Computed values

Formula; Space group; Functional; Computed band gap [eV]; experiment
BaCd₄Se₂S₃; P4̄m2, no. 115; HSE06; 2.17; -
Rb₃SbF₆; P2₁/c, no. 14; HSE06; 5.40; -
LiAg₃Sc₄S₈; R3̄m, no. 166; HSE06; 2.16; -
RhP₂ (rhodium diphosphide); Pbca, no. 61; r²SCAN; 0.63; RhP2 (P21/c): band gap = 1.0 eV (298 K, one-figure value compiled from Landolt-Börnstein)